Within DFT (PBEsol), the (001) facet of ordered Zr0.5Ti0.5O2 [P2/c] (5.1 Å film) is found to have a calculated smallest direct gap of 2.642 eV. In experiments on bulk Zr0.5Ti0.5O2 (alloy, Pbcn), the band gap is 3.65 eV (diffuse reflectance at room temperature).
Within DFT (PBEsol), a neutral Si antisite on the Co site (Si_{Co}) in NiCoSi4 [P4/mmm] (under -1% of biaxial strain in the (001) plane, 24-atom cell) is found to have a mean outward shift of the defect site's first shell of neighbours of 0.115 Å and a largest shift of a host atom of 0.115 Å.
Within DFT (PBE), a neutral Si-site vacancy (V_{Si}) in ordered W0.5Mo0.5Si [P-6m2] (36-atom cell) is found to have a mean outward shift of the defect site's first shell of neighbours of -0.013 Å and a largest shift of a host atom of 0.100 Å.
The (10-10) facet of L11 CuNi (3.5 Å film) was studied in DFT (LDA), where its mean distance to the nearest neighbour equals 2.353 Å, its distance between the film's outermost nuclei equals 2.442 Å and its shortest distance between two atoms equals 2.291 Å.
Within DFT (PBEsol), PtNiGe [Pmmn] is found to have a lowest optical phonon at the zone centre (negative if imaginary) of 58.47 cm⁻¹.
An isolated sheet of SnZrS4 [P2/m] (3 layers) was studied in r2SCAN+rVV10, where its ionization potential equals 6.91 eV.
Within PBE+D3(BJ), Cl substituting for S (site 1 of 2) in 3R-NbS2 [R3m] (7.14% Cl) is found to have a lattice constant a of 3.297 Å, a lattice constant c of 17.74 Å, a mean distance from the doped site to its 3 nearest neighbours of 2.544 Å and a change in volume per atom of 0.561 %.
The (100) facet of tetragonal ZrOS [P4/nmm] (7.2 Å film) was studied in DFT (r2SCAN), where its ionization potential equals 6.13 eV.
A Sn-on-Ta substitution (Sn_{Ta}) in NbTaTiC3 [P3m1] (1 in 4) was studied in DFT (PBEsol) (remark: doubtful: it includes the strain energy of another functional's geometry), where its substitution energy equals 5.76 eV.
A neutral Na-on-Ca antisite in Na3CaLuSe4 [P-43m] (36-atom cell, from the pure elements) was studied in PW91 (remark: doubtful: it includes the strain energy of another functional's geometry), where its formation energy equals 2.03 eV.
Within PET-MAD-S 1.6+D3(BJ) (machine-learned potential), HfSn3Zr4S16 [C2/m] is found to have a formation energy of -1.38 eV/atom.
TiPtSi [Pnma] was studied in DFT (PBEsol), where its lattice constant a equals 6.302 Å, its lattice constant b equals 3.779 Å, its lattice constant c equals 7.325 Å, its density equals 10.32 g/cm³, its mean distance to the nearest neighbour equals 2.462 Å and its shortest distance between two atoms equals 2.382 Å. Measurements on TiPtSi (Pnma) find a = 6.336, b = 3.802, c = 7.337 Å (powder XRD, on the paper's own axes).
Within MS2, the (110) facet of chalcopyrite GaCuSe2 (7.9 Å film) is found to have an electron affinity of 3.91 eV. Experiment gives GaCuSe2 (I-42d) an electron affinity of 4 eV.
The neutral S self-interstitial (S_{i}) in galena (PbS) [Fm-3m] (32-atom cell) was studied in DFT (PBE), where its calculated gap between filled and empty levels equals 0.144 eV.
Within PBEsol0, Cd4H5F3 [P-43m] (remark: doubtful: it includes the strain energy of another functional's geometry) is found to have an energy of mixing from CdF2 and CdH2 in the Fm-3m structure of -18.88 meV/atom.
The (001) facet of Ni4Co [C2/m] (10.5 Å film) was studied in DFT (r2SCAN) (remark: doubtful: it includes the strain energy of another functional's geometry), where its surface energy equals 2.60 J/m2.
Within DFT (PBEsol), a neutral Se-on-Hg antisite in CdHgSSe [Pmm2] (32-atom cell) is found to have a mean outward shift of the defect site's first shell of neighbours of -0.010 Å and a largest shift of a host atom of 0.262 Å.
Within DFT (LDA), the (0001) facet of t-Te (5.9 Å film) is found to have an electron affinity of 5.06 eV. As measured, Te (hexagonal, P3121) has an electron affinity of 4.44 eV.
Within DFT (PBEsol), RbCsSe [P4/nmm] is found to have a volume of 44.8 Å³/atom.
Within DFT (LDA), an isolated sheet of Ga3In3Se4S2 (remark: doubtful) is found to have an electron affinity of 4.19 eV.
Within WC, Pt2SiGe [Pmc21] is found to have a calculated band gap of 0.00 eV.
HgCd2Mg2Te2Se3 [P1] was studied in vdW-DF-cx (remark: doubtful: it includes the strain energy of another functional's geometry), where its formation energy equals -0.66 eV/atom.
Al5Nb3 [Pmmm] was studied in DFT (PBEsol), where its lattice constant a equals 3.838 Å, its lattice constant b equals 4.026 Å and its lattice constant c equals 8.312 Å.
Within HSE06+D3(BJ), a sheet of InTe [P-6m2] (1 layer) is found to have a calculated smallest direct gap of 2.401 eV. Experiment gives InTe (P63/mmc) a band gap of 1.8 eV (film, 2 layers, scanning tunnelling spectroscopy).
The neutral Ga self-interstitial (Ga_{i}) in GaIn3Se3S [P3m1] (32-atom cell, from the pure elements) was studied in PBEsol+D3 (remark: doubtful: it includes the strain energy of another functional's geometry), where its formation energy equals 1.00 eV.
The (110) surface of MgHfN2 [I-42d] (8.6 Å film) was studied in DFT (PBE), where its surface energy equals 1.76 J/m2.
Within DFT (PBEsol), the (10-10) surface of BaCP2 [R-3m] (4.5 Å film) is found to have a mean distance to the nearest neighbour of 2.010 Å, a distance between the film's outermost nuclei of 3.873 Å and a shortest distance between two atoms of 1.648 Å.
Within PBE+D3(BJ), a sheet of CuAl2S4 [R3m] (1 layer) is found to have a density of states within about 0.2 eV of the Fermi level of 0.351 states/eV per atom.
Within DFT (PBEsol), Ta2Se8I [I422] is found to have a lattice constant a of 9.436 Å, a lattice constant c of 12.76 Å, a density of 6.550 g/cm³, a mean distance to the nearest neighbour of 2.527 Å and a mean distance from Ta to its 8 nearest neighbours of 2.647 Å. When it is measured, a = 9.531, c = 12.824 Å (tetragonal, X-ray diffraction).
Zn6S5Se [P3m1] was studied in DFT (PBE), where its lattice constant a equals 3.878 Å and its lattice constant c equals 19.04 Å.
Within DFT (r2SCAN), N substituting for O (site 1 of 3) in B-Ta2O5 [C2/c] (10% N) is found to have a net spin moment of the cell of 1 μB.
Within DFT (r2SCAN), a C-on-N substitution (C_{N}) in AlN (4.17% C) is found to have a lattice constant a of 3.119 Å, a lattice constant c of 4.966 Å, a mean distance from the doped site to its 4 nearest neighbours of 1.961 Å and a change in volume per atom of 0.740 %.